{"compound": "double perovskite Ba2CdWO6", "space_group": "Fm-3m", "system": "at 12 GPa", "method": "GGA-PBEsol", "remark": "doubtful", "static dielectric constant": 28.6}
{"compound": "tetragonal LaYO2Te", "space_group": "I4mm", "method": "GGA-PBEsol", "static dielectric constant": 22.0}
{"compound": "AlBN2", "space_group": "P-4m2", "system": "-3% biaxial strain in the (110) plane", "method": "GGA-PBEsol", "static dielectric constant": 9.4}
{"compound": "rhombohedral Li6UO6 (hexalithium uranate)", "space_group": "R-3m", "system": "(0001) plane strained biaxially by +2%", "method": "r²SCAN", "static dielectric constant": 6.9}
{"compound": "WZ aluminum arsenide", "system": "uniaxial strain ε = -2% along [0001]", "method": "GGA-PBEsol", "static dielectric constant": 11.5, "experiment": "unstrained AlAs (F-43m): static permittivity = 10.06 (300 K, derived from the measured refractive index)"}
{"compound": "tetragonal SrTaNO2", "space_group": "P4mm", "method": "GGA-PBEsol", "remark": "doubtful", "static dielectric constant": 50.7, "experiment": "SrTaNO2 (alloy, I4/mcm): static permittivity = 80 (film, capacitance)"}
{"compound": "hexagonal YTa7O19 (yttrium heptatantalate)", "space_group": "P-6c2", "system": "+1.5% biaxial strain parallel to (0001), zero out-of-plane strain", "method": "GGA-PBEsol", "static dielectric constant": 47.4}
{"compound": "rhombohedral Au3VSSe3", "space_group": "R3m", "method": "GGA-PBEsol", "remark": "doubtful", "static dielectric constant": 11.1}
{"compound": "LiNbSe3", "space_group": "R-3", "method": "GGA-PBEsol", "remark": "doubtful", "static dielectric constant": 114.5}
{"compound": "Y2O2Te", "space_group": "I4/mmm", "system": "+2% biaxial strain in the (110) plane", "method": "r²SCAN", "static dielectric constant": 29.7}
{"compound": "vacancy-ordered double perovskite Rb2PtCl6", "space_group": "Fm-3m", "system": "+0.5% biaxial strain in the (001) plane", "method": "GGA-PBEsol", "static dielectric constant": 6.6}
{"compound": "MgPbSSe", "space_group": "R3m", "system": "+1.2% uniaxial strain along [0001]", "method": "GGA-PBEsol", "remark": "doubtful", "static dielectric constant": 40.3}
{"compound": "rhombohedral LiF2H", "space_group": "R-3m", "method": "GGA-PBEsol", "static dielectric constant": 7.0}
{"compound": "orthorhombic AlIn2N3", "space_group": "Cmc21", "method": "GGA-PBEsol", "remark": "doubtful", "static dielectric constant": 12.0}
{"compound": "trigonal NaMgAsI6", "space_group": "P312", "method": "GGA-PBEsol", "static dielectric constant": 12.5}
{"compound": "rhombohedral Na4HgP2", "space_group": "R-3m", "system": "uniaxial strain ε = +1.5% along [0001]", "method": "GGA-PBEsol", "remark": "doubtful", "static dielectric constant": 10.0}
{"compound": "tetragonal Ba2ZrSnO6", "space_group": "P4/mmm", "method": "GGA-PBEsol", "static dielectric constant": 34.2}
{"compound": "3C-silicon carbide", "method": "AM05", "static dielectric constant": 10.4, "experiment": "static permittivity = 9.7 (3C, 300 K)"}
{"compound": "MgCdZn2O4", "space_group": "Pm", "system": "-1% biaxial strain in the (010) plane", "method": "GGA-PBEsol", "remark": "doubtful: the k-mesh, or the interpolation on it, may be too coarse", "static dielectric constant": 9.6}
{"compound": "Mg2ZnO3", "space_group": "I4/mmm", "system": "+1% biaxial strain in the (100) plane", "method": "GGA-PBEsol", "static dielectric constant": 14.6}
{"compound": "ULa2O6", "space_group": "P-3m1", "method": "GGA-PBEsol", "static dielectric constant": 25.4}
{"compound": "cubic Rb2SiF6 (rubidium hexafluorosilicate)", "space_group": "Fm-3m", "method": "GGA-PBEsol", "static dielectric constant": 5.3}
{"compound": "TiO2", "space_group": "P41212", "method": "GGA-PBEsol", "static dielectric constant": 7.1, "experiment": "TiO2 (phase not stated): static permittivity = 85 (at 1 MHz)"}
{"compound": "orthorhombic InAl2As3", "space_group": "Imm2", "system": "[001] axis strained by +2%, remaining dimensions unchanged", "method": "GGA-PBEsol", "remark": "doubtful", "static dielectric constant": 13.7}
{"compound": "SrMgO4", "space_group": "C2", "method": "GGA-PBEsol", "static dielectric constant": 8.9}
{"compound": "tetragonal Na4SO5", "space_group": "I4", "method": "GGA-PBEsol", "static dielectric constant": 7.5}
{"compound": "tetragonal Sr2ZrO2Te2", "space_group": "I4/mmm", "method": "GGA-PBEsol", "remark": "doubtful", "static dielectric constant": 34.9}
{"compound": "C6H28N6S6Si2", "space_group": "P-1", "method": "GGA-PBEsol", "static dielectric constant": 5.8}
{"compound": "cubic BaGeBr6", "space_group": "Fm-3m", "method": "GGA-PBEsol", "remark": "doubtful", "static dielectric constant": 11.9}
{"compound": "tetragonal GaAl4N5", "space_group": "I-4", "system": "uniaxial strain ε = +1% along [110]", "method": "GGA-PBEsol", "static dielectric constant": 8.8}
{"compound": "monoclinic RbCuAg2Se2", "space_group": "C2/m", "method": "r2SCAN+D3(BJ)-ATM", "static dielectric constant": 6.9}
{"compound": "orthorhombic LiHS (lithium hydrosulfide)", "space_group": "Pmc21", "method": "GGA-PBEsol", "static dielectric constant": 5.3}